First-principles data

We ran r²SCAN+U on beta-V$_2$O$_5$ [P2$_1$/m, #11] and found that its formation energy is -2.3 eV/atom. In experiments on V2O5 (Pmmn), the formation enthalpy is -373 kcal/mol (298 K). We ran r²SCAN on a (201) slab of tolovkite (IrSbS) and found that its surface energy is 1.5 J/m2. When Ca3SiO [Pnma] is calculated with r²SCAN, the volume is 21 Å³/atom. Experimentally, it has a volume of 20.98 Å³/atom (diffraction). When CoFe2S3 [Pmmn] is calculated with r²SCAN, the volume is 19 Å³/atom. We ran r²SCAN on trigonal BeMg$_2$SiB$_2$C$_2$ [P3m1, #156] and found that its bulk modulus is 161 GPa. When Si8BC6N [Pm] (no spin) is calculated with r²SCAN, the formation energy is -0.3 eV/atom. We ran Boltzmann equation in r²SCAN on In2ThO4 [P4/mmm] (temperature: 300) and found that its mean lattice thermal conductivity in r2SCAN at 300 K is 12.3 W/(m K), its lattice thermal conductivity in its worst direction at 300 K by the Boltzmann equation in r2SCAN is 9.75 W/(m K), its ratio of the best direction's lattice thermal conductivity to the worst's at 300 K by the Boltzmann equation in r2SCAN is 1.39, its mean width of the phonons, as a share of their frequency, at 300 K by the Boltzmann equation in r2SCAN is 2.92 % and its share of the lattice thermal conductivity that is tunnelling between modes at 300 K by the Boltzmann equation in r2SCAN is 2.12 %. We ran r²SCAN on rhombohedral Al$_5$La$_9$S$_{21}$ [R3, #146] and found that its formation energy is -2.1 eV/atom. We ran r²SCAN+rVV10 on rhombohedral SnCd$_3$Hg$_3$TlAs$_3$Se$_{12}$ [R3, #146] (temperature: 200) and found that its lattice thermal conductivity in its best direction at 200 K by the Boltzmann equation in r2SCAN is 0.39 W/(m K), its mean lattice thermal conductivity with one isotope of each element at 200 K by the Boltzmann equation in r2SCAN is 0.29 W/(m K), its share of the heat-carrying phonons' scattering that is by four-phonon collisions at 200 K by the Boltzmann equation in r2SCAN is 19.7 %, its free path beyond which half of the heat is carried at 200 K by the Boltzmann equation in r2SCAN is 6.6 nm, its lattice thermal conductivity along a at 200 K by the Boltzmann equation in r2SCAN is 0.24 W/(m K) and its lattice thermal conductivity along b at 200 K by the Boltzmann equation in r2SCAN is 0.24 W/(m K). We ran Eliashberg theory (on r²SCAN's linear response, with PBEsol's spin-orbit correction) on trigonal Hf$_6$ON$_2$ [P$\bar{3}$1m, #162] and found that its coherence length without defects in r2SCAN, with any correction for spin-orbit coupling is 50 nm, its product of λ and the phonons' mean square energy in r2SCAN, with any correction for spin-orbit coupling is 559 meV² and its logarithmic mean energy of the phonons that couple is 19.4 meV. When the trigonal Bi$_2$Hg(01$\bar{1}$1) surface [P$\bar{3}$m1, #164] is calculated with r²SCAN+rVV10, the surface energy is 0.4 J/m2. We ran r²SCAN+U on monoclinic TiCuO$_3$ [Cm, #8] and found that its formation energy is -2.2 eV/atom. We ran HSE on tetragonal MgBi$_2$O$_6$ [P4$_2$/mnm, #136] and found that its computed least direct gap is 1.09 eV. Experimentally, it has an optical gap of 1.8 eV (diffuse reflectance). We ran r²SCAN on rhombohedral MgSc$_2$B$_4$N [R$\bar{3}$m, #166] and found that its volume is 10 Å³/atom. When 3R-MoSe$_2$ (carriers: electrons) is calculated with PBEsol, with HSE06's band energies (remark: not converged), the electron mobility from full matrix elements, along the best axis is 290 cm²/(V s), the electron mobility in the basal plane, where the crystal is tetragonal, trigonal or hexagonal is 220 cm²/(V s), the electron mobility along c, where the crystal is tetragonal, trigonal or hexagonal is 290 cm²/(V s), the weighted electron mobility is 400 cm²/(V s) and the momentum relaxation time of electrons is 87 fs. When orthorhombic Bi$_{3}$IrO$_{7}$ [Cmcm] is calculated with r²SCAN (remark: the magnetic order is undecided), the largest atomic moment is 0.29 μB, the magnetisation is 0.06 T, the size of the spin polarisation at Fermi level is 14 % and the lead of parallel spins over the best other order is -1 meV per magnetic atom. We ran HSEsol on CaLu2O4 [Fd-3m] and found that its computed least direct gap is 5.48 eV, its density is 7.33 g/cm³ and its energy above competing phases is 36 meV/atom. Experimentally, CaLu2O4 (CaFe2O4 type, Pnma) has a density of 8.09 g/cm³ (single crystal, X-ray diffraction). We ran r²SCAN on the tetragonal HfBa$_2$RbO$_4$F(301) surface [I4/mcm, #140] and found that its surface energy is 0.7 J/m2. When CrIrTeO6 [P42nm] is calculated with HSE, the computed least direct gap is 1.81 eV, the density is 8.09 g/cm³ and the energy above competing phases is 37 meV/atom. When monoclinic SrCs$_2$SiS$_4$ [P2$_1$/c, #14] is calculated with r²SCAN, the density is 3.52 g/cm³, the energy above competing phases is 0 meV/atom and the cohesive energy is 4.08 eV/atom. When rhombohedral Ir$_2$MgSc$_2$Sb$_2$ [R$\bar{3}$m, #166] is calculated with r²SCAN, the magnetic moment is 0.0 μB/atom. When Tl2Ni2O7 [Fd-3m] (temperature: 300) is calculated with Boltzmann equation in PET-MAD, on a structure that the potential relaxed and DFT didn't, the mean lattice thermal conductivity at 300 K by the Boltzmann equation in a learned potential is 8.28 W/(m K), the lattice thermal conductivity in its best direction at 300 K by the Boltzmann equation in a learned potential is 8.28 W/(m K), the lattice thermal conductivity in its worst direction at 300 K by the Boltzmann equation in a learned potential is 8.28 W/(m K), the ratio of the best direction's lattice thermal conductivity to the worst's at 300 K by the Boltzmann equation in a learned potential is 1.00, the mean lattice thermal conductivity with one isotope of each element at 300 K by the Boltzmann equation in a learned potential is 8.36 W/(m K) and the mean width of the phonons, as a share of their frequency, at 300 K by the Boltzmann equation in a learned potential is 1.34 %. We ran GGA-PBEsol on tetragonal Al$_5$Ag$_3$Ac$_2$ [P4mm, #99] and found that its magnetic moment is 0.0 μB/atom. When Al4SnSb2Se [I-42m] is calculated with r²SCAN, the computed band gap is 1.2 eV. We ran rev-vdW-DF2 on orthorhombic La$_2$O$_2$Te$_5$ [Cmcm, #63] and found that its density is 6.34 g/cm³, its energy above competing phases is 102 meV/atom and its states at Fermi level is 0.32 per eV per atom. We ran r²SCAN+U on monoclinic NiPbLi$_2$O$_4$ [P2/c, #13] and found that its formation energy is -1.5 eV/atom. When Sr2Mg10Si3As4 [P-3m1] (temperature: 300) is calculated with Boltzmann equation in PET-MAD, on a structure that the potential relaxed and DFT didn't, the share of the lattice thermal conductivity that is tunnelling between modes at 300 K by the Boltzmann equation in a learned potential is 5.60 %, the share of the heat-carrying phonons' scattering that is by four-phonon collisions at 300 K by the Boltzmann equation in a learned potential is 6.7 %, the free path beyond which half of the heat is carried at 300 K by the Boltzmann equation in a learned potential is 26.8 nm, the lattice thermal conductivity along a at 300 K by the Boltzmann equation in a learned potential is 5.33 W/(m K), the lattice thermal conductivity along b at 300 K by the Boltzmann equation in a learned potential is 5.33 W/(m K) and the lattice thermal conductivity along c at 300 K by the Boltzmann equation in a learned potential is 2.99 W/(m K). We ran r²SCAN+rVV10 on YAg3Se3 [R-3] and found that its volume is 23 Å³/atom. When the orthorhombic Ag$_2$GaVO$_{10}$As$_2$(100) surface [Pna2$_1$, #33] is calculated with r²SCAN+rVV10, the surface energy is 0.7 J/m2. When Hf8C3N2 [C2/m] is calculated with r²SCAN, the density is 12.88 g/cm³, the energy above competing phases is 18 meV/atom, the cohesive energy is 7.61 eV/atom and the states at Fermi level is 0.37 per eV per atom. We ran r²SCAN0 on monoclinic LaSiAs$_2$P [P2$_1$, #4] and found that its volume is 23 Å³/atom. We ran HSE on LiAg3Si2O6 [Pca21] (temperature: 300) and found that its lattice thermal conductivity along c at 300 K by the Boltzmann equation in HSE06 is 0.89 W/(m K).